Computed values

[DFT (PBEsol)] FeRuSc2O6 (Pmm2, No. 25): density = 4.701 g/cc, average nearest-neighbor distance = 1.940 Å, unit-cell parameter a = 3.561 Å, lattice constant b = 7.117 Å, unit-cell parameter c = 4.778 Å, ⟨dNN⟩ (Sc site, 8-fold coordination) = 2.403 Å
[DFT (r2SCAN)] α-FeSi2 (remark: without LO-TO splitting): highest-frequency Γ mode without LO–TO splitting = 562 cm⁻¹
[PW91] Ge2NBr, free-standing 2D crystal: CBM depth below vacuum = 4.18 eV
[GW (G0W0 from PBEsol)] double perovskite InAgCs2F6 (Fm-3m, No. 225): computed minimum vertical band gap = 4.691 eV
[DFT (PBEsol)] AuCu3-type Sn3Y (Pm-3m, No. 221): minimum optical phonon frequency ω_min at the Γ point (imaginary modes negative) = 75.08 cm⁻¹
[rev-vdW-DF2] ordered MoS0.25Se1.75 (P3m1, No. 156): computed minimum vertical band gap = 0.954 eV
[MACE-MPA-0 (machine-learned potential)] Zr3ZnLa2O10 (I-4m2, No. 119): minimum optical phonon frequency ω_min at the Γ point (imaginary modes negative) = -118.3 cm⁻¹
[PBE+U] Ti3CoLi2O8 (R-3m, No. 166): net spin moment = 0.00 Bohr magnetons per atom
[DFT (PBE)] NbLuBa2O6 (Fm-3m, No. 225): shear modulus (VRH average) = 87.62 GPa, Hill Young's modulus EH = 218.0 GPa, elastic stiffness coefficient c11 = 277.5 GPa, elastic stiffness coefficient c12 = 74.36 GPa, elastic stiffness coefficient c44 = 79.37 GPa
[DFT (r2SCAN)] PdSr2O3 (Immm, No. 71), biaxially strained by -1.5% in the (100) plane: minimum optical phonon frequency ω_min at the Γ point (imaginary modes negative) = -122.8 cm⁻¹
[DFT (PBEsol)] Lu3ZrN4 (Pm-3m): formation enthalpy = -1.96 eV/atom
[PET-OMat-S (machine-learned potential)] Al2FeLaO6 (Fm-3m, No. 225) (remark: not the ground state): bulk elastic modulus = 173 GPa
[EAM (force field)] W5Ti2 (Fmmm, No. 69), ε_[100] = +1%, uniaxial: E_strain = 1.437 meV per atom, uniaxial stress (+ tensile, − compressive) = 2.813 GPa
[GFN1-xTB (tight binding)] SiSn (Cm), +1.5% uniaxial strain along [010]: E_strain = 1.302 meV per atom, uniaxial stress (+ tensile, − compressive) = 1.041 GPa
[CHGNet 0.3.0+D3(BJ) (machine-learned potential)] ordered AlTe0.5Se0.25S0.25 (P3m1, No. 156), biaxially strained by -3% in the (0001) plane (remark: without LO-TO splitting): highest-frequency Γ mode without LO–TO splitting = 422 cm⁻¹
[HSE06@PBE] ordered Cd0.5Zn0.5S (P3m1, No. 156), -3% (11-20) biaxial strain, out-of-plane dimension fixed: computed minimum vertical band gap = 2.605 eV
[DFT (r2SCAN)] rock-salt KI, under 8 GPa pressure: computed bandgap = 4.67 eV; vs lab value: KI (Fm-3m) at ambient pressure: band gap 6.3 eV (direct)
[DFT (PBE)] Ta2YTiO8 (C2, No. 5): maximum spin magnetic moment on a single atom = 0.728 Bohr magnetons
[DFT (PBEsol)] SnCa6O8 (Fm-3m, No. 225): V/N = 14.3 Å³/atom
[DFT (LDA)] La2RuSbO6 (Fm-3m), on the lattice of La2RuMnO6: computed bandgap = 0.00 eV
[MACE-MPA-0 (machine-learned potential)] rock-salt RbH (Fm-3m): V/N = 26.9 Å³/atom; vs lab value: volume 27.50 Å³/atom (diffraction)
[DFT (r2SCAN)] B2 CoHf: net spin moment = 0.49 Bohr magnetons per atom
[DFT (PBE)] ordered Mg0.5Zn0.5Se (P63mc, No. 186): minimum optical phonon frequency ω_min at the Γ point (imaginary modes negative) = 32.20 cm⁻¹
[DFT (r2SCAN)] Mg2TiO4 (Fd-3m), on the lattice of Mg2SiO4: low-frequency dielectric constant = 8.0; vs lab value: unstrained Mg2TiO4 (Fd-3m): static permittivity 14.2 (ceramic, at microwave frequency)
[DFT (LDA)] NbTaCN (Pmn21, No. 31): V/N = 10.8 Å³/atom
[r2SCAN+rVV10] 1T-SnSe2 (P-3m1, No. 164): V/N = 26.3 Å³/atom; vs lab value: volume 25.64 Å³/atom (diffraction)
[RPBE] ordered Ga0.5In0.5Sb (P3m1, No. 156): formation enthalpy = -0.16 eV/atom
[SevenNet-l3i5 (machine-learned potential)] NiCoFe (P3m1, No. 156), ε_[0001] = +3%, uniaxial: V/N = 11.0 Å³/atom
[rigid-ion Morse (force field)] SnTiO4 (Cmmm, No. 65): minimum optical phonon frequency ω_min at the Γ point (imaginary modes negative) = 196.3 cm⁻¹
[PET-MAD-S 1.6+D3(BJ) (machine-learned potential)] AsPN2Br4 (Cm, No. 8): V/N = 27.9 Å³/atom
[DFT (PBE)] ordered Ga0.5Al0.5P (Pmc21, No. 26), +3.38% shear, axes [010] and [001]: directionally averaged hole effective mass (harmonic mean) = 0.347 m_e, E_strain = 2.931 meV per atom, τ_shear = 1.331 GPa
[DFT (r2SCAN)] GaCuTe2 (I41/amd, No. 141): V/N = 22.6 Å³/atom